Simulation summary

InAlPBi [Pmc21, no. 26] was studied in r2SCAN meta-GGA, where its ρ equals 5.596 g/cm3, its mean nearest-neighbour distance equals 2.549 angstrom, its a equals 4.230 angstrom, its unit-cell parameter b equals 7.502 angstrom, its c equals 7.140 angstrom and its Bi-site bond length averaged over the 4 nearest neighbours equals 2.791 angstrom.
Within PBEsol+D3(BJ), barium calcium oxide (BaCa3O4) [P63/mmc, no. 194] is found to have a CBM effective mass of 0.75 mₑ.
scandium aluminum nitride (Sc2AlN3) [P-3m1, no. 164] was studied in evGW0@PBEsol, where its calculated bandgap equals 1.58 eV.
Within r2SCAN meta-GGA, CuMn2SnO6 [R3] is found to have a net magnetization of 0.70 μB per atom.
RuPt [P4/mmm] was studied in PET-OMat-S (machine-learned potential), where its lowest optical phonon frequency at Γ (imaginary shown as negative) equals 149.7 cm^-1.
Within DFT (PBEsol), the Sc-In-Al compound Sc3In2Al [P4/mmm, no. 123] is found to have a lowest optical phonon frequency at Γ (imaginary shown as negative) of 75.67 cm^-1, a ρph(300 K) in the ab plane of 26.30 uOhm cm, an e-ph resistivity at 300 K (I ∥ c) of 39.88 uOhm cm, an EPC constant λ of 0.244 and an electronic MFP λe (T = 300 K) of 5.942 nm.
HfS2 [R-3m] (+1% uniaxial strain along [0001]) was studied in r²SCAN+D3(BJ), where its calculated bandgap equals 1.34 eV. In the lab, unstrained HfS2 (1T layered, P-3m1) shows a band gap of 2.0 eV.
sodium gallium sulfide (NaGaS2) [I-42d, no. 122] was studied in r²SCAN0+SOC, where its calculated bandgap equals 4.82 eV.
Within DFT (PBEsol), the Y-Ru-Au compound Y3Ru2Au [P4/mmm, no. 123] (remark: without LO-TO splitting) is found to have a top zone-centre optical mode of 214 cm^-1.
Within DFT (PBEsol), Bi2Se2Te [Immm, no. 71] is found to have a formation energy per atom of -0.23 eV/atom. Measurements on Bi2Se2Te (R-3m) find a formation enthalpy of -128 kJ/mol.
CaAl2O4 (monocalcium aluminate) [Fd-3m, no. 227] was studied in SevenNet-l3i5+D3(BJ) (machine-learned potential), where its lowest optical phonon frequency at Γ (imaginary shown as negative) equals 213.7 cm^-1.
GaAl2N3 [P3m1] (-3% uniaxial strain along [0001]) was studied in DFT (PBEsol), where its average volume per atom equals 10.6 Å³/atom.